BaTiS3 [P4mm] by MACE-MPA-0 (machine-learned potential) → E$_{form}$ -1.62 eV/atom
γ-pentaniobium trisilicide, pressurized to 2 GPa by PBE → unit cell dimension a 7.539 Å, lattice parameter c 5.253 Å, mass density 7.049 g/cm³, mean distance to the closest neighbouring atom 2.605 Å, shortest Nb–neighbor distance in the first coordination shell 2.598 Å, d$_{max}$ from Nb to its first coordination shell 3.262 Å [measured: Nb5Si3 (D8_8, P63/mcm) at ambient pressure: a = 7.52, c = 5.24 Å; Nb5Si3 (hexagonal, P63/mcm) at ambient pressure: density = 7.05 g/cm³ (stabilized by carbon, nitrogen and boron)]
RuCoIrPtSi8 [Pmm2] by RPBE → near-Fermi-level density of states (DOS, window half-width ≈ 0.4 eV) 0.320 states/eV per atom
CoFe$_{2}$MnB$_{2}$ [Cm], +1.6% equibiaxial strain in (001) by PBE → near-Fermi-level density of states (DOS, window half-width ≈ 0.2 eV) 0.793 states/eV per atom, spin polarisation in the vicinity of the Fermi level -15.01 %, maximum spin magnetic moment on a single atom 2.007 Bohr magnetons, E$_{strain}$ 6.705 meV/atom, average in-plane normal stress (+ tensile, − compressive) 7.160 GPa
AuSn2 [Fm-3m] by PBE → near-Fermi-level density of states (DOS, window half-width ≈ 0.2 eV) 0.566 states/eV per atom
phosphorus, isolated sheet by rev-vdW-DF2 → theoretical band gap 0.77 eV
Co$_{3}$Mn$_{3}$S$_{8}$ [R-3m] by PBEsol → magnetization M 0.43 μ_B/atom
TiIr2PtSi4 [Pm], -3% uniaxial strain along [010], other dimensions held by optB88-vdW → near-Fermi-level density of states (DOS, window half-width ≈ 0.2 eV) 0.477 states/eV per atom
InB2N2P [Amm2] by mBJ → hole conductivity effective mass (directional harmonic mean) 1.504 mₑ
ordered Al$_{1.5}$Ga$_{0.5}$O$_{3}$ [R-3], R-3 configuration, 50% heteroatomic pairs by LAK (remark: doubtful: it includes the strain energy of another functional's geometry) → energy relative to the R3 ordering 3.678 meV/atom
ordered In$_{0.5}$Ga$_{0.5}$N [P3m1], cell parameters taken from InScN$_{2}$ by r2SCAN → hole conductivity effective mass (directional harmonic mean) 0.132 mₑ
WReO6 [P4/mmm], at 3 GPa by PBE → ΔV/V -1.231 %
Sm2CoNiO6 [P21/c] by PBE+U → volume 11.3 Å^3/atom
KO$_{4}$Br [I4$_{1}$/a] by PW91 → conduction-band effective mass 0.82 mₑ
Ni$_{2}$Pt$_{2}$CoSi$_{4}$ [P3m1], uniaxial strain ∥ [0001]: +0.5% by LDA → volume 13.5 Å^3/atom
10H-zinc sulphide, under biaxial strain of +3% in the (10-10) plane, other dimensions fixed by PBE → hole conductivity effective mass (directional harmonic mean) 0.391 mₑ, E$_{strain}$ 16.62 meV/atom, average in-plane normal stress (+ tensile, − compressive) 4.313 GPa [measured: unstrained ZnS (phase not stated): hole mass = 0.57 m_e (weighted average)]
InAg$_{2}$ [Cm], -2.4% equibiaxial strain in (001) by PBE → volume 19.3 Å^3/atom
MoW$_{2}$O$_{9}$ [Cmmm], uniaxial strain ∥ [010]: -0.75% by PET-OMAD-S (machine-learned potential) → E$_{strain}$ 0.926 meV/atom, uniaxial normal stress (compression negative) -2.603 GPa
AlGa$_{2}$InSb$_{4}$ [Pmm2] by r2SCAN → E$_{form}$ -0.23 eV/atom
ordered Cd$_{0.5}$Zn$_{0.5}$Se [Cm] by PBEsol → unit cell dimension a 15.30 Å, b-axis length 4.128 Å, lattice parameter c 7.200 Å, mass density 5.529 g/cm³, mean distance to the closest neighbouring atom 2.493 Å, β angle of the conventional unit cell 117.5 °
MnGe$_{3}$SSe$_{3}$ [Pm] by rev-vdW-DF2 → maximum spin magnetic moment on a single atom 4.269 Bohr magnetons
InAgPdCo [F-43m], pressurized to 4 GPa by PBEsol → magnetization M 0.39 μ_B/atom
RuHfCa$_{2}$O$_{6}$ [C2/m] by PBEsol → theoretical band gap 0.00 eV
GePS$_{3}$ [Pc], cell parameters taken from SnPS$_{3}$ by r2SCAN → hole conductivity effective mass (directional harmonic mean) 1.758 mₑ
Au3La [P4/mmm] by PBEsol → Debye characteristic temperature from elastic data 141.4 K
Li$_{2}$H$_{2}$OS [Pm] by PBE → volume 11.4 Å^3/atom
Co$_{2}$Bi$_{2}$BaO$_{7}$ [C2] by PBE+U → volume 18.0 Å^3/atom
lithium hydride [Fm-3m], uniaxial strain ∥ [110]: +3%, transverse dimensions constant by LDA → E$_{strain}$ 2.332 meV/atom, uniaxial normal stress (compression negative) 3.131 GPa
ordered Sc$_{0.6}$In$_{0.4}$N [R-3m], uniaxial strain ∥ [0001]: +2% by PBEsol → conduction-band effective mass 0.36 mₑ
Ca2CuO2Br2, sheet, +0.8% biaxial strain in its plane by PBEsol (remark: without LO-TO splitting) → maximum zone-center phonon frequency (no LO-TO splitting) 603 1/cm
TiZrHfTe$_{6}$ [P3m1], +1.5% equibiaxial strain in (0001) by PBE+D3(BJ) → near-Fermi-level density of states (DOS, window half-width ≈ 0.2 eV) 0.379 states/eV per atom, E$_{strain}$ 3.199 meV/atom, average in-plane normal stress (+ tensile, − compressive) 1.246 GPa
In2O3 [C2/m], -1% biaxial strain in the (100) plane by r2SCAN → volume 13.1 Å^3/atom [measured: unstrained In2O3 (R-3c): volume = 12.61 Å³/atom (diffraction)]